Calculated properties

Cu6SnWSe8 in F-43m
functional: vdW-DF3-opt1
V/N: 22.1 Å3/atom

ordered chalcopyrite ZnSnP2
functional: HSE
V/N: 22.8 Å3/atom

K3RbCl4F4 in Amm2
functional: r²SCAN
V/N: 22.6 Å3/atom

Hf2NbN2 in R-3m
functional: r²SCAN
V/N: 13.5 Å3/atom

MgHfPtZn in F-43m, (001) biaxial strain, ε = -1.5%
functional: GGA-PBEsol
V/N: 16.5 Å3/atom

Ta5V in Cmmm, (010) biaxial strain, ε = +1.5%
functional: GGA-PBEsol
V/N: 17.2 Å3/atom

TiCr2 in Fd-3m, +1.5% biaxial strain in the (001) plane
functional: OFR2
V/N: 13.1 Å3/atom
experiment: unstrained TiCr2 (P63/mmc): volume 14.05 Å³/atom (diffraction)

IrRhCu2 in P4mm
functional: revTPSS
V/N: 12.7 Å3/atom